Simulation summary

| formula | symmetry | system | functional | result | expt. |
|---|---|---|---|---|---|
| Zr5CaBa4O15 | Cmmm, orthorhombic | +2% uniaxial strain parallel to [001] | PET-OMat-S (machine-learned potential) | energy relative to the unstrained cell 4.401 meV/atom; uniaxial stress, positive in tension 4.589 GPa | - |
| dhcp aluminum | - | - | optB88-vdW | volume 17.2 Å³ per atom | Al (Fm-3m): volume 16.60 Å³/atom (diffraction) |
| Ni3Pt | R-3m, rhombohedral | FM ordering | LDA | density of states within about 0.4 eV of the Fermi level 1.529 states/eV per atom; spin polarisation near the Fermi level -60.49 %; largest spin moment on one atom 0.714 μB | - |
| CuNa4O3 | Cc, monoclinic | - | r2SCAN | largest spin moment on one atom 0.518 μB | - |